When L12-ordered NiPd₃ is calculated with DFT-PBEsol, the bulk modulus is 204 GPa.
We ran DFT-PBE on a N dopant on a C site (NC) (next to 3 Hf and 3 W) in C₃Hf₂W₂ in No. 166 (1 in 12) and found that its substitution energy is -0.6 eV.
We ran HSE06@PBE on a (110) surface slab of Na₂Te (about 8 Å thick, with K for the outermost Na) and found that its ionization potential is 4.1 eV.
When a (001) surface slab of MoSi₆W₂ (about 10 Å thick ({100} on the underlying tetragonal axes), with Ta for the outermost W) is calculated with DFT-PBEsol, the density of states within about 0.2 eV of the Fermi level is 0.447 states/eV per atom.
We ran DFT (LDA) on the Al₂Li₃(0001) surface in No. 166 (9.4 Å film) (remark: doubtful: it includes the strain energy of another functional's geometry) and found that its surface energy is 2.0 J/m².
When a neutral As-site vacancy (VAs) (site 2 of 3) in Al₃As₃GaP in No. 160 (32-atom cell) is calculated with DFT-PBE, the mean outward shift of the defect site's first shell of neighbours is -0.178 Å and the largest shift of a host atom is 0.363 Å.
Experiment gives BaSi2 (P-3m1) a volume of 25.20 Å³/atom (diffraction). When EuGe2-type BaSi₂ is calculated with DFT-PBE, the volume is 26 Å³ per atom.
We ran PBE+D3(BJ) on a Ge dopant on a P site (GeP) (8-fold site) in AlK₈LiP₄ in No. 12 (25% Ge) and found that its net spin moment of the cell is 1.027 μB and its largest spin moment on one atom is 0.926 μB.
When AgInSeTe in No. 24 is calculated with DFT-PBE, the lattice constant a is 6.350 Å, the lattice constant b is 6.429 Å and the lattice constant c is 12.51 Å.
We ran EAM (force field) on the FeMoPt₂(110) surface in No. 123 (5.7 Å film) and found that its surface energy is 2.4 J/m².
We ran vdW-DF-C09 on the CoGePtSi(110) surface in No. 99 (9.3 Å film) and found that its work function is 5.0 eV.
When the ordered Hf₀.₄Ti₀.₆N(001) surface in No. 71 (22.9 Å film) is calculated with DFT-PBE (remark: doubtful: it includes the strain energy of another functional's geometry), the surface energy is 2.9 J/m².